DFT results

Compound, Space group, System, Functional, Remark, Result, measured
KScHf2O6, Amm2, in the KScTi2O6 lattice, DFT (PBEsol), doubtful, electron effective mass 1.91 m_0, -
H2SeO4, P212121, uniaxial strain ε = +0.5% along [010], MACE-MPA-0+D3(BJ) (machine-learned potential), -, cell volume per atom 12 A^3/atom, unstrained H2SeO4 (P212121): volume 11.54 Å³/atom (diffraction)
tantalum diarsenide, I4/mmm, -, MACE-MPA-0 (machine-learned potential), -, elastic modulus C44 88.41 GPa; Hill-averaged Poisson ratio 0.241; longitudinal sound speed in the polycrystalline material 5.137 km/s; transverse sound velocity v_t of the polycrystalline aggregate 3.002 km/s; Debye temperature from elastic constants 385.6 K, -
Ga3Al2Sb5, R3m, +3% uniaxial strain along [1-100], DFT-LDA, -, total energy per atom referenced to zero strain 6.835 meV atom⁻¹; uniaxial stress (tension positive) 2.592 GPa, -
LaNi2P2, I4/mmm, -, r2SCAN meta-GGA, doubtful: it includes the strain energy of another functional's geometry, ΔE_f -1.1 eV per atom, -
ReSTe, -, sheet, DFT (PBE), doubtful, work function φ 3.8 eV, -
Zr2TiVC4, Pmmm, +1% uniaxial strain along [100], DFT (PBE), -, electronic DOS in a window of about ±0.2 eV centered on the Fermi energy 0.321 states/eV per atom; total energy per atom referenced to zero strain 1.409 meV atom⁻¹; uniaxial stress (tension positive) 3.948 GPa, -
ordered SnS1.25Se0.75, P3m1, -0.5% isotropic strain within the (0001) plane, PBE+D3(BJ), -, total energy per atom referenced to zero strain 0.540 meV atom⁻¹; avg. in-plane stress (+ = tension) -0.697 GPa, -
zinc thiogallate, -, 2D slab, DFT (PBEsol), -, a 3.654 angstrom, -
MgI2, -, sheet, HSE06@PBE, -, EA 2.4 eV, -
A15 V3Au, -, -, vdW-DF-cx, -, electronic DOS in a window of about ±0.2 eV centered on the Fermi energy 1.764 states/eV per atom, -
Sc3YIn2Ga3As9, P31m, -, MACE-MPA-0 (machine-learned potential), without LO-TO splitting, top zone-centre optical mode 222 1/cm, -
VNbCN, R3m, "biaxially strained by -2.4% in the (0001) plane, cell otherwise fixed", DFT (PBE), -, electronic DOS in a window of about ±0.2 eV centered on the Fermi energy 0.423 states/eV per atom; ⟨v_F⟩ 4.746 10⁵ m/s; total energy per atom referenced to zero strain 26.86 meV atom⁻¹; avg. in-plane stress (+ = tension) -18.54 GPa, -
In2GaAlSe6, P-6m2, -, DFT (PBEsol), -, cell volume per atom 24 A^3/atom, -
Ti3Si3N8, P-6, -, DFT (PBEsol), -, hole effective mass (harmonic mean over directions) 1.732 m_0, -
Ga4Al2P3N3, Pm, -, SCAN, doubtful: it includes the strain energy of another functional's geometry, ΔE_f -0.5 eV per atom, -